DFT results

Cr3Al5O12 (P1) by r2SCAN+U -> volume 9.0 Å³ per atom
B1 strontium monotelluride by r2SCAN+rVV10 -> net spin moment 0.00 μB per atom
AlCoB (P4/nmm) by r2SCAN -> volume 10.1 Å³ per atom
Cu2IO6 (P21212) by r2SCAN -> ΔHf -0.43 eV per atom
MgO (magnesia) (F-43m), nonmagnetic calculation by r2SCAN -> volume 11.8 Å³ per atom [experiment: MgO (Fm-3m): volume 9.34 Å³/atom (diffraction)]
Tc2TiSi (Fm-3m) by r2SCAN -> net spin moment 0.00 μB per atom
SnRbClF2 (Cm) by rev-vdW-DF2 -> volume 25.1 Å³ per atom
InPt2Y2 (P4/mbm) by r2SCAN -> crystal density 10.31 g cm⁻³, formation energy ΔEcp relative to the most competing phases 31 meV atom⁻¹, cohesion energy 5.59 eV per atom, N(EF) 0.59 per eV per atom
Ti3MoAl4 (I4/mmm) by r2SCAN -> calculated E_gap 0.00 eV
Fe2NaOF5 (Imm2) by PBE+U -> energy of the lowest non-altermagnetic order relative to the lowest altermagnetic order 46.9 meV per magnetic atom, average AM spin splitting 0.081 eV, maximum altermagnetic splitting ΔE_max 0.38 eV
PdTlLiF6 (P312) by r2SCAN -> crystal density 6.15 g cm⁻³, formation energy ΔEcp relative to the most competing phases 28 meV atom⁻¹, cohesion energy 3.51 eV per atom
CrBO3 (chromium(III) borate) (C2/c) by PBE -> largest site-resolved magnetic moment 2.23 Bohr magnetons, spontaneous magnetization 0.00 T, lowest energy among non-FM spin configurations, referenced to FM -193 meV per magnetic atom
Mn2ThAs2 (I4/mmm) by r2SCAN -> net spin moment 0.00 μB per atom
Hg2AlBr4 (P-1) by r2SCAN+D4 -> net spin moment 0.00 μB per atom
RhCs2F7 (Fmmm) by r2SCAN -> crystal density 4.33 g cm⁻³, formation energy ΔEcp relative to the most competing phases 92 meV atom⁻¹, cohesion energy 3.46 eV per atom, N(EF) 0.87 per eV per atom
WSrTeO6 (P-421m) by r2SCAN -> volume 15.4 Å³ per atom
P2BrCl7 (P21) by r2SCAN+rVV10 -> crystal density 2.32 g cm⁻³, formation energy ΔEcp relative to the most competing phases 51 meV atom⁻¹, cohesion energy 2.52 eV per atom
Pt2NiFe (I4/mmm) by r2SCAN -> volume 13.5 Å³ per atom
Zr2Te3I (Pm) by rev-vdW-DF2 -> net spin moment 0.00 μB per atom
InPd2Dy2 (P4/mbm) by PBE -> ΔHf -0.87 eV per atom
Ni8Rb9O17 (Imm2), compare: mixture by RPBE -> volume calculated with the RPBE functional 22.61 Å³ per atom, RPBE formation energy -1.024 eV per atom, maximum local magnetic moment (RPBE) 0.74 Bohr magnetons
CuI (cuprous iodide) (P3m1) by r2SCAN+D3 -> crystal density 6.05 g cm⁻³ [experiment: CuI (F-43m): density 5.63 g/cm³ (298 K)]
BiLaOSe2 (R-3m) by a Pourbaix diagram (r2SCAN+rVV10, with tabulated energies of ions and oxides) -> maximum percentage of non-O, non-H atoms lost to dissolution or gas evolution at pH 7 from −0.7 to 0.7 V 75 %, V(O-containing solid products)/V(parent) at maximum ΔG_pbx over −0.7 to 0.7 V, pH 7 0.0, max. ΔG_pbx (pH 7, −0.7 to 0.7 V) 0.55 eV per atom
HfEu2O4 (I4/mmm) by r2SCAN+rVV10 -> net spin moment 2.00 μB per atom
B2PN (I-42d) by HSE06 -> calculated direct band gap 3.33 eV
NiFeU (Imma) by r2SCAN -> ΔHf -0.07 eV per atom
Mo2VTaC4 (P-3m1) by r2SCAN -> crystal density 9.62 g cm⁻³, formation energy ΔEcp relative to the most competing phases 107 meV atom⁻¹, cohesion energy 7.09 eV per atom, N(EF) 0.42 per eV per atom
Sm2MgCoO6 (P21/c) by r2SCAN+U -> crystal density 7.22 g cm⁻³, formation energy ΔEcp relative to the most competing phases -13 meV atom⁻¹
VLiN2 (P4/nmm) by r2SCAN -> formation energy ΔEcp relative to the most competing phases 2 meV atom⁻¹
GaRbSiO4 (P63) by PBE -> net spin moment 0.00 μB per atom
CsSnI3 (cesium tin triiodide) (P63) by HSE06 -> calculated direct band gap 3.56 eV, crystal density 3.59 g cm⁻³, formation energy ΔEcp relative to the most competing phases 69 meV atom⁻¹
BeIr5Sc2B2 (P4/mbm) by PBE -> crystal density 13.96 g cm⁻³, formation energy ΔEcp relative to the most competing phases -81 meV atom⁻¹, cohesion energy 6.93 eV per atom, N(EF) 0.31 per eV per atom